formula & symmetry & system & functional & remark & average volume per atom [A^3/atom] & observed \\
\hline
BiGa2AlN4 & I-4 & - & SevenNet-l3i5 (machine-learned potential) & - & 13.3 & - \\
AgKO$_2$ & No. 63 & - & SevenNet-l3i5 (machine-learned potential) & - & 20.2 & - \\
Co$_5$Ru & No. 65 & - & HISS & doubtful: the cell isn't fully relaxed & 12.7 & - \\
TiCo3Ni5 & Imm2 & - & DFT (r2SCAN) & doubtful & 11.1 & - \\
ScZr2Ag3Al3 & Amm2 & - & DFT-PBEsol & - & 18.3 & - \\
Ge$_2$Mo & No. 180 & ε$_{biax}$ = -1.5% in the (0001) plane & DFT (r2SCAN) & - & 14.7 & unstrained Ge2Mo (Pnma): volume 15.65 Å³/atom (diffraction) \\
C$_{18}$H$_8$N$_4$O$_2$ & No. 12 & under 1 GPa & DFT (LDA) & - & 8.6 & C18H8N4O2 (C2/m) at ambient pressure: volume 10.04 Å³/atom (296 K, diffraction) \\
MnPtCu2 & P4/mmm & at 2.5 GPa & DFT (r2SCAN) & - & 13.1 & - \\
icosahedral boron arsenide (AsB$_6$) & - & - & optB88-vdW & - & 9.3 & - \\
Hf$_2$NTi$_2$ & No. 65 & - & SG4 & - & 16.2 & - \\
CuPdSr$_4$Zn$_2$ & No. 189 & - & DFT-PBEsol & - & 31.8 & - \\
Co$_3$Ni & No. 139 & under 2 GPa & EAM (force field) & - & 11.0 & - \\
Mo$_{3}$Ru$_{3}$AgAl & Pmm2, orthorhombic & - & MACE-MPA-0 (machine-learned potential) & - & 15.0 & - \\
AsP$_3$S$_8$Sc$_4$Se$_8$ & No. 5 & - & PET-OMat-S (machine-learned potential) & - & 26.2 & - \\
Ag$_2$Pd$_5$S & No. 107 & - & DFT (r2SCAN) & - & 16.0 & - \\
Si$_2$W$_3$Zr & No. 42 & - & DFT (r2SCAN) & - & 15.5 & - \\
Pb2Zn5S7 & R3m & - & DFT-PBEsol & - & 22.4 & - \\
Al$_5$As$_3$InP$_3$ & No. 156 & under uniaxial strain of -1.5% in the [11$\bar{2}$0] direction & SevenNet-l3i5 (machine-learned potential) & - & 22.8 & - \\
Ge$_5$S$_2$SeTe$_2$ & No. 107 & - & DFT (LDA) & - & 22.9 & - \\
C8H12S4 & P-1 & - & r2SCAN+D3(BJ) & - & 11.0 & - \\
C$_2$CuN$_2$Se$_2$ & No. 12 & under 2 GPa & r2SCAN+D3(BJ) & - & 16.3 & - \\
AuInGeS4 & I-4 & - & MACE-MPA-0+D3(BJ) (machine-learned potential) & - & 23.5 & - \\
Ba$_2$Hf$_3$O$_9$Sr & No. 65 & - & DFT-PBEsol & - & 14.1 & - \\
In$_2$SSn & No. 43 & - & DFT-PBEsol & - & 30.5 & - \\
As$_5$B$_2$In$_4$Sb & No. 156 & - & DFT-PBEsol & - & 24.1 & - \\
Mg3N2 & P-3m1 & -3% biaxial strain in the (11-20) plane & TM & - & 11.0 & - \\
AuHgF5 & C2/m & - & SevenNet-0 (machine-learned potential) & - & 18.8 & - \\
Ca2TaSnO6 & R3 & - & DFT (r2SCAN) & - & 13.4 & - \\
Ti4GaSn & P-6m2 & - & vdW-DF3-opt1 & - & 16.8 & - \\
GaRhV$_3$W$_3$ & No. 146 & - & DFT (r2SCAN) & - & 14.4 & - \\
CoCu$_3$Ni & No. 8 & - & DFT (r2SCAN) & - & 11.1 & - \\
AsGa$_2$Sb & No. 160 & ε$_{biax}$ = +1% in the (10$\bar{1}$0) plane & DFT-PBEsol & - & 26.0 & - \\